{"compound": "simple cubic arsenic", "method": "PBEsol+D3(BJ)", "computed energy gap [eV]": 0.00, "experiment": "As (grey amorphous): band gap 1.2 eV (300 K)"}
{"compound": "manganese(II) iodide", "space_group": "C2/m, no. 12", "system": "+3.6% uniaxial strain parallel to [010]", "method": "LDA", "computed energy gap [eV]": 1.08, "experiment": "MnI2 (P-3m1): band gap 4.4 eV (film, 1 layer, scanning tunnelling microscopy and spectroscopy)"}
{"compound": "CaGaAl2As", "space_group": "P3m1", "system": "-2% uniaxial strain along [0001]", "method": "PBE", "computed energy gap [eV]": 0.00}
{"compound": "CuWS4", "space_group": "P-1, no. 2", "method": "r²SCAN", "computed energy gap [eV]": 0.00}